| Compound | Symmetry | Case | Method | Result | observed |
|---|---|---|---|---|---|
| rock-salt YN | Fm-3m | -1.6% biaxial strain in the (001) plane | LDA | volume 13.6 Å³/atom | unstrained YN (Fm-3m): volume 14.50 Å³/atom (diffraction) |
| TiSiC2 | R3m | uniaxial strain ∥ [11-20]: +1.6%, transverse dimensions constant | PBEsol | mean distance to the nearest neighbour 1.932 Å; shortest distance from C to its first shell of neighbours 1.905 Å; longest distance from C to its first shell of neighbours 2.073 Å | - |